DFT results

Calculations on beta-MoSi2 [P6222] with vdW-DF3-opt1 yield a formation energy from the elements of -0.46 eV atom⁻¹. Experiment gives MoSi2 (I4/mmm) a formation enthalpy of -31.48 kcal/mol (298 K).
With PET-OMat-S (machine-learned potential), we obtain for rhombohedral RhNiCu₂ [R3̄m, no. 166] a K_0 of 178 GPa.
With PBEsol+SOC, we obtain for orthorhombic CoPt₃ [Pmmm, no. 47] a DOS near E_F (about ±0.2 eV) of 1.234 states/eV per atom, a largest local spin magnetic moment μ_spin of 1.945 Bohr magnetons and a largest magnitude of the atomic orbital moment μ_L of 0.063 Bohr magnetons. Experimentally, CoPt3 (L1_2 ordered, Pm-3m) has an ordered moment of 1.64 μB (for Co, bulk, chemically ordered, polarized neutron scattering).
Calculations on trigonal Ru₄Rh(0001) [P3̄m1, no. 164] (21.3 Å thin film) with r2SCAN meta-GGA yield a vacuum work function of 5.06 eV.
Calculations on vanadium at the Hf position in trigonal HfZr₂S₄Se₂ [P3m1, no. 156] (1 out of 4) with PET-OMat-S+D3(BJ) (machine-learned potential) yield a substitutional energy of 2.75 eV.
Calculations on a 2D sheet of monoclinic Sn₃S₄Se₂ [C2/m, no. 12] (2 ML) with HSE06@PBE yield a theoretical E_gap of 1.64 eV.
Calculations on B12SbP [R3m] with PBEsol+D3 (remark: doubtful: it includes the strain energy of another functional's geometry) yield an alloy formation enthalpy from the R3̄m parent compounds B₆Sb and B₆P of 26.74 meV per atom.
With DFT (PBEsol), we obtain for RaCd2As2 [P-3m1] an arithmetic mean of the Voigt and Reuss shear moduli of 26.49 GPa, an E_VRH of 67.54 GPa, an elastic constant C11 of 92.01 GPa, an elastic constant C12 of 29.51 GPa, an elastic constant C13 of 29.82 GPa and an elastic constant C33 of 88.16 GPa.
With r2SCAN meta-GGA, we obtain for Sb substituting for Ca in CaB4O7 [Pmn21] (1 in 4) a substitutional energy of 7.97 eV.
With HSE06+D3, we obtain for monoclinic Sn₅S₆Se₄ [C2/m, no. 12] (remark: doubtful: the k-points may have missed a band edge, or a crossing of bands) a theoretical E_gap of 1.82 eV. Experiment gives SnS1.2Se0.8 (alloy, P-3m1) an optical gap of 1.71 eV (300 K, piezoreflectance).
Calculations on As at the Pb position (As_{Pb}) (11-fold site) in orthorhombic Ba₃Pb₅ [Cmcm, no. 63] (1 out of 20) with HSE06 hybrid DFT yield a substitutional energy of -0.36 eV.
Calculations on Se at the Te position (Se_{Te}) (next to 4 Cd) in trigonal MgCd₅S₄Te₂ [P3m1, no. 156] (1 out of 8) with HSE06 hybrid DFT yield a theoretical largest eigenvalue gap in the neighborhood of the Fermi level of 0.985 eV and a theoretical energy gap between occupied and unoccupied states of 0.985 eV.
Calculations on P at the S position (P_{S}) (site 2 of 3) in orthorhombic Pb₈S₇Se [Cmmm, no. 65] (1 out of 14) with r2SCAN meta-GGA yield a unit-cell edge length a of 8.439 angstrom, a unit-cell parameter b of 24.02 angstrom, a unit-cell parameter c of 4.229 angstrom, a mean dopant-site bond length (CN = 6) of 2.923 angstrom and a change in average atomic volume of -0.828 %.
With SCAN+rVV10, we obtain for orthorhombic Pb₂SnSe₃(100) [Cmmm, no. 65] (9.1 Å thin film) (remark: doubtful: it includes the strain energy of another functional's geometry) an E_surf of 0.31 J m-2.
With DFT (PBEsol), we obtain for Be substituting for Fe in LiLa2FeO6 [R-3] (1 in 4) (remark: not the ground state; doubtful: the cell isn't fully relaxed) a substitutional energy of 3.08 eV.
Calculations on monoclinic SrBiO₂Cl(010) [P2₁/m, no. 11] (6.3 Å thin film) with TM yield an ionisation energy of 5.19 eV.